## B5P3As2 (#44)
LDA results
calculated energy gap: 1.03 eV

## ordered Ge0.9Si0.1 (#119), strained +3.38% in shear between [001] and [110]
HSE06 results
remark: doubtful: the step to a band edge, which was taken from another method's bands, may not hold here
calculated energy gap: 0.71 eV

## InGaSeTe (Fmmm), +2.4% uniaxial strain along [100]
PBEsol results
calculated energy gap: 0.00 eV

## ThCr2Si2-type BaNi2As2, at 8 GPa
PBEsol results
calculated energy gap: 0.00 eV
experiment: BaNi2As2 (I4/mmm) at ambient pressure: band gap = 0 eV (metallic, no gap)

## WSe2, two-dimensional crystal, under an in-plane biaxial strain of +1%
r2SCAN results
calculated energy gap: 1.53 eV

## C2SiN4 (Pm)
GLLB-SC results
calculated energy gap: 4.19 eV

## CaCl2-type VO2 (Pnnm)
PBEsol results
calculated energy gap: 0.00 eV
experiment: VO2 (P21/c): band gap = 0.7 eV (300 K)

## LaO (#225), cell parameters taken from CeO
PBEsol results
calculated energy gap: 0.00 eV
experiment: unstrained LaO (NaCl type, Fm-3m): band gap = 0 eV (metallic, no gap)

## PbSiGe2 (#156), -2% (11-20) biaxial strain
PBEsol results
calculated energy gap: 0.00 eV

## BaPbSn2O6 (#123), P4/mmm ordered phase, 67% dissimilar pairs
HSE06@PBE results
calculated energy gap: 2.37 eV

## zinc-blende MgO
B3LYP results
calculated energy gap: 5.65 eV
experiment: MgO (Fm-3m): band gap = 7.6 eV

## In3Ga2P4As (#44)
PBE results
calculated energy gap: 0.56 eV